DFT results

Formula, Space group, Theory, Remark, Result, observed
bromargyrite (AgBr), -, rev-vdW-DF2, -, elastic constant C33 69.8 GPa; elastic constant C44 6.7 GPa; elastic constant C66 6.7 GPa, "C44 = 7.28 GPa (rock salt, single crystal)"
SmCrO3, "Pnma, no. 62", r²SCANh, 4f levels left out, theoretical band gap 3.88 eV, -
Mo5Ge3, "P63/mcm, no. 193", PBEsol, -, volume 15.0 Å³/atom, -
orthorhombic SrPbO3, "Pnma, no. 62", r²SCAN, -, energy of formation -1.93 eV/atom, "formation enthalpy = -949.4 kJ/mol (powder, 298.15 K, isoperibol solution calorimetry in 6M HCl)"
ErAu2, I4/mmm, LDA, -, energy of formation -0.94 eV/atom, -
farringtonite Mg3(PO4)2, P21/c, PBE0, -, energy of formation -2.76 eV/atom, "formation enthalpy = -3780 kJ/mol (powder, 298 K, tabulated thermochemical value)"
Be, "P63/mmc, no. 194", rVV10, -, bulk modulus 126 GPa, bulk modulus = 115.1 GPa
monoclinic MgWO4, -, r²SCAN+D4, -, theoretical least direct gap 3.89 eV, "band gap = 4.06 eV (wolframite, direct, optical absorption)"